Si3Al5 (Cmmm, no. 65) by HISS+SOC (remark: doubtful) → D(E) averaged from about 0.2 eV below to about 0.2 eV above E_F 0.298 states/eV per atom
Nb2Si (I4/mcm, no. 140) by PBEsol → D(E) averaged from about 0.2 eV below to about 0.2 eV above E_F 0.694 states/eV per atom
Sr2Rh3Al (R-3m, no. 166), at the lattice parameters of Ca2Rh3Al by r²SCAN → D(E) averaged from about 0.2 eV below to about 0.2 eV above E_F 0.364 states/eV per atom, directionally averaged bare plasma frequency 4.096 eV, ħω_p,ab 4.003 eV, unscreened plasma frequency along c 4.277 eV, ρ_0λ averaged over transport directions 17.17 10⁻¹⁶ Ω m², basal-plane ρλ 17.49 10⁻¹⁶ Ω m²
Ti4IrRh (P4/mmm, no. 123) by LDA (VWN) → D(E) averaged from about 0.2 eV below to about 0.2 eV above E_F 0.444 states/eV per atom
Pt2InZn (Pmmm) by HSE06 → D(E) averaged from about 0.2 eV below to about 0.2 eV above E_F 0.189 states/eV per atom
Ba2ZnAu (P3m1, no. 156) by HSE06 → D(E) averaged from about 0.2 eV below to about 0.2 eV above E_F 0.946 states/eV per atom
SrCa2Cu (P4mm, no. 99) by r2SCAN+SOC → D(E) averaged from about 0.2 eV below to about 0.2 eV above E_F 0.902 states/eV per atom, mean magnitude of the group velocity on the Fermi surface 3.581 10⁵ m/s
ordered Hf0.5Ti0.5Au (P4mm, no. 99), pressurized to 10 GPa by PBEsol → D(E) averaged from about 0.2 eV below to about 0.2 eV above E_F 0.486 states/eV per atom, mean magnitude of the group velocity on the Fermi surface 4.548 10⁵ m/s
PrCoSi (P4/nmm, no. 129) by LDA+SOC (remark: 4f moments left out) → D(E) averaged from about 0.2 eV below to about 0.2 eV above E_F 0.776 states/eV per atom, maximum local spin moment 0.185 μB, largest magnitude of the atomic orbital moment μ_L 0.005 μB
CaRu2GeAs (I4mm, no. 107), -0.5% biaxial strain parallel to (100) by rVV10 → D(E) averaged from about 0.2 eV below to about 0.2 eV above E_F 0.569 states/eV per atom, strain energy per atom 0.515 meV/atom, mean in-plane stress (negative in compression) -0.899 GPa
NiAu3 (I4/mmm, no. 139) by WC → D(E) averaged from about 0.2 eV below to about 0.2 eV above E_F 0.603 states/eV per atom, ΔE relative to P4/mmm 41.71 meV/atom
Ti4InSnC2 (P-6m2), on the lattice of Ti4InAlC2 by HSE06 → D(E) averaged from about 0.2 eV below to about 0.2 eV above E_F 0.280 states/eV per atom
Zr3Te (Pm-3n, no. 223), at the lattice parameters of Ti3Te by LDA → D(E) averaged from about 0.2 eV below to about 0.2 eV above E_F 1.186 states/eV per atom
CaNiPN (P4/nmm) by r²SCAN → D(E) averaged from about 0.2 eV below to about 0.2 eV above E_F 0.373 states/eV per atom
ScPt3Al2 (P4/mmm, no. 123), at the lattice parameters of ScIr3Al2 by HSE06 → D(E) averaged from about 0.2 eV below to about 0.2 eV above E_F 0.341 states/eV per atom
LaScNi2Ga2 (P-3m1, no. 164), at the lattice parameters of LaScNi2Sn2 by LDA (remark: doubtful: a control may not isolate what it is meant to, or may not be quite as described) → D(E) averaged from about 0.2 eV below to about 0.2 eV above E_F 0.874 states/eV per atom
YGa2Ge2 (P-3m1, no. 164), at the lattice parameters of YAl2Ge2 by vdW-DF2 → D(E) averaged from about 0.2 eV below to about 0.2 eV above E_F 0.363 states/eV per atom
LaCuSn (P63mc, no. 186), at the lattice parameters of LaAuSn by TASK → D(E) averaged from about 0.2 eV below to about 0.2 eV above E_F 0.107 states/eV per atom
ScCuSn (P63mc), on the lattice of ScPtSn by r²SCAN → D(E) averaged from about 0.2 eV below to about 0.2 eV above E_F 0.177 states/eV per atom, directionally averaged bare plasma frequency 1.952 eV, ħω_p,ab 2.176 eV, unscreened plasma frequency along c 1.400 eV, ρ_0λ averaged over transport directions 61.87 10⁻¹⁶ Ω m², basal-plane ρλ 51.15 10⁻¹⁶ Ω m²
La2Rh2Ag (P2/m), +1.2% biaxial strain in the (001) plane by r²SCAN → D(E) averaged from about 0.2 eV below to about 0.2 eV above E_F 0.550 states/eV per atom, strain energy per atom 3.448 meV/atom, mean in-plane stress (negative in compression) 1.647 GPa
TaRh2 (Cmcm, no. 63), -1.2% biaxial strain parallel to (010) by PBEsol → D(E) averaged from about 0.2 eV below to about 0.2 eV above E_F 0.659 states/eV per atom, strain energy per atom 5.359 meV/atom, mean in-plane stress (negative in compression) -4.896 GPa
HfAg5 (P4/mmm, no. 123) by WC → D(E) averaged from about 0.2 eV below to about 0.2 eV above E_F 0.537 states/eV per atom
FeCu2Ga4 (I4/mmm, no. 139), at the lattice parameters of FeCu2Al4 by PBEsol → D(E) averaged from about 0.2 eV below to about 0.2 eV above E_F 0.500 states/eV per atom, spin polarization P close to the Fermi level -15.12 %, maximum local spin moment 0.280 μB
NbWSSe3 (P3m1, no. 156), -1.6% biaxial strain parallel to (0001) by HSE06+D3(BJ) → D(E) averaged from about 0.2 eV below to about 0.2 eV above E_F 0.365 states/eV per atom, strain energy per atom 7.981 meV/atom, mean in-plane stress (negative in compression) -4.311 GPa
Ti3Ir2CoAl3 (P-62m, no. 189) by HSE06 → D(E) averaged from about 0.2 eV below to about 0.2 eV above E_F 0.348 states/eV per atom, spin polarization P close to the Fermi level 14.19 %, polycrystalline shear modulus in the Voigt-Reuss-Hill approximation 94.28 GPa, Hill Young's modulus E_H 241.6 GPa, c11 314.1 GPa, c12 148.5 GPa
W3Ta (P4/mmm, no. 123) by TM → D(E) averaged from about 0.2 eV below to about 0.2 eV above E_F 0.352 states/eV per atom, mean magnitude of the group velocity on the Fermi surface 7.637 10⁵ m/s
SrNiAgGa (R3m) by r2SCAN+rVV10 → D(E) averaged from about 0.2 eV below to about 0.2 eV above E_F 0.521 states/eV per atom, mean magnitude of the group velocity on the Fermi surface 6.072 10⁵ m/s
Au3In (Pm-3m) by HSE06 → D(E) averaged from about 0.2 eV below to about 0.2 eV above E_F 0.258 states/eV per atom, mean magnitude of the group velocity on the Fermi surface 13.57 10⁵ m/s
Au2In3 (P-3m1) by MS-PBEl → D(E) averaged from about 0.2 eV below to about 0.2 eV above E_F 0.360 states/eV per atom
Sc2RuNi (P4/mmm), at 10 GPa by AM05 → D(E) averaged from about 0.2 eV below to about 0.2 eV above E_F 0.403 states/eV per atom
Zr2V3Ir (R-3m) by PBEsol → D(E) averaged from about 0.2 eV below to about 0.2 eV above E_F 0.698 states/eV per atom, polycrystalline shear modulus in the Voigt-Reuss-Hill approximation 69.52 GPa, Hill Young's modulus E_H 186.0 GPa, c11 267.2 GPa, c12 133.3 GPa, c13 156.5 GPa
L12 CrPt3 (Pm-3m, no. 221), +0.75% biaxial strain parallel to (110) by r2SCAN+SOC → D(E) averaged from about 0.2 eV below to about 0.2 eV above E_F 1.216 states/eV per atom, maximum local spin moment 3.235 μB, largest magnitude of the atomic orbital moment μ_L 0.152 μB; vs expt.: unstrained CrPt3 (Pm-3m): ordered moment = 2.88 μB (for Cr, polarized neutron diffraction)